Computed values

Crystal; Symmetry; Method; Result; experimental value
RuPaAs₂; #129; r²SCAN; mean atomic volume 19.1 Å^3/atom; -
Al₄CoScSi; #123; r²SCAN; magnetic moment per atom 0.00 μB/atom; -
Gd₂RbAsS₂; #194; GGA-PBE; calculated E_gap 0.73 eV; -
MnBaGe; #129; r²SCAN; "largest local moment 4.08 μB; μ_0M_s 0.00 T; spin polarization ratio at the Fermi energy (absolute value) 0.0 %; E(lowest non-FM order) − E(FM) -233 meV per magnetic atom"; ordered moment = 3.7 μB (for Mn, by neutron diffraction)
Co₈NaS₈; #225; r²SCAN; "ρ_calc 4.05 g cm⁻³; energy relative to competing phases 91 meV atom⁻¹; cohesion energy 4.15 eV atom⁻¹"; -
CdXe₂Br₂; #164; rev-vdW-DF2; mean atomic volume 39.1 Å^3/atom; -
AcPaO4; R-3m; r2SCANh; calculated E_gap 4.49 eV; -
CsRbO; P2/m; r²SCAN; magnetic moment per atom 0.00 μB/atom; -
SnVO₅P; #2; r2SCAN+U; mean atomic volume 12.7 Å^3/atom; -
Tl₂Cd₃C₄N₈; #12; r²SCAN; heat of formation 0.01 eV atom⁻¹; -
Be4In3Al5S16; R-3m; r²SCAN; mean atomic volume 17.7 Å^3/atom; -
AgNaF₃; #9; r²SCAN; "ρ_calc 4.33 g cm⁻³; cohesion energy 3.29 eV atom⁻¹"; -
KSrRu2O6; I4/mmm; r²SCAN; calculated E_gap 0.00 eV; -
In₃Sr; #194; r²SCAN; calculated E_gap 0.00 eV; -
Li₃SbO₄; #13; AFQMC on cohesion (with the RPA's size correction); "E_coh (AFQMC) 4.38 eV atom⁻¹; ratio of the correlation contribution to the total cohesive energy 42 %"; -
Ba₄As₂O; #64; r2SCANh; mean atomic volume 33.0 Å^3/atom; -